Simulation summary

* Zr4CN (#65), -2% equibiaxial strain in (010): optB86b-vdW volume 16.0 Å³ per atom
* 2H-WS2, -3% strain applied along the [1-100] axis: LDA volume 16.8 Å³ per atom; vs experimental value: unstrained WS2 (P63/mmc): volume 17.68 Å³/atom (diffraction)
* Mg2PbS3 (P-3m1), +2% biaxial strain in the (0001) plane: r2SCAN volume 21.0 Å³ per atom
* kesterite Ag2ZnSiS4, +0.8% strain applied along the [110] axis: HISS volume 20.9 Å³ per atom
* Sc2PBi (#194), under 2 GPa: r2SCAN+SOC volume 22.0 Å³ per atom
* YInSc2Al2N6 (Cm): PBEsol volume 11.0 Å³ per atom
* Pb2SSe (#12), -2% equibiaxial strain in (001): PET-OMAD-S (machine-learned potential) volume 26.5 Å³ per atom
* BeZn2S3 (#44), under 6 GPa: TM volume 16.4 Å³ per atom
* ferroelectric LiNbO3 (#161), -1.2% strain applied along the [0001] axis: optPBE-vdW volume 10.8 Å³ per atom; vs experimental value: unstrained LiNbO3 (R3c): volume 10.62 Å³/atom (diffraction)
* W3In (#223): PBEsol volume 16.4 Å³ per atom
* LuScZnIn (I4/mmm): PBEsol volume 20.9 Å³ per atom
* Al6GaSb3As4 (R3m): r2SCAN+SOC volume 25.6 Å³ per atom
* Pb3HgSeTe3 (#38): SCAN volume 33.4 Å³ per atom
* Sr3GeO4 (#38): r2SCAN volume 16.4 Å³ per atom
* Y6BiO12 (#148), -0.8% strain applied along the [0001] axis: r2SCAN+SOC volume 13.9 Å³ per atom
* Sr2CuO3 (#71), +2% equibiaxial strain in (010): PET-OMAD-S (machine-learned potential) volume 14.6 Å³ per atom; vs experimental value: unstrained Sr2CuO3 (Immm): volume 14.54 Å³/atom (diffraction)
* Mg2ScSn (P4/mmm), at 2 GPa: HISS volume 21.0 Å³ per atom
* 2H delafossite CuGaO2: PET-OMAD-S (machine-learned potential) volume 10.9 Å³ per atom; vs experimental value: CuGaO2 (R-3m): volume 11.32 Å³/atom (diffraction)
* Sc2HfO (#65): r2SCAN volume 17.3 Å³ per atom
* CaH4O2BrCl (#8): AM05 volume 17.8 Å³ per atom
* Cd5S2Se2Te (#160): Stillinger-Weber (force field) volume 27.6 Å³ per atom
* Zr2ZnAl3 (#166): PBEsol volume 17.0 Å³ per atom
* SrMg2Sn2 (#139): r2SCAN+SOC volume 28.1 Å³ per atom
* Mg2Cd2Zn2Te5Se (#6): PET-OMat-S (machine-learned potential) volume 32.2 Å³ per atom
* Na2Ga2OSe3 (C2): r2SCAN volume 22.3 Å³ per atom
* ZnO (#87): HSE06 volume 14.2 Å³ per atom; vs experimental value: ZnO (P63mc): volume 11.90 Å³/atom (293 K, diffraction)
* HfZr2Ru3 (#123), -1.5% strain applied along the [001] axis: AM05 volume 16.6 Å³ per atom
* Li2MgHgAs2 (#115): PET-OMAD-S (machine-learned potential) volume 19.9 Å³ per atom
* ZrV5 (#10): PBEsol volume 14.4 Å³ per atom
* PdSi (#129): LDA volume 13.8 Å³ per atom; vs experimental value: PdSi (Pnma): volume 14.65 Å³/atom (diffraction)
* SrCa2PbTe4 (#10): r2SCAN volume 34.5 Å³ per atom
* HgZnS2 (I-42d), at 4.5 GPa: LDA volume 20.2 Å³ per atom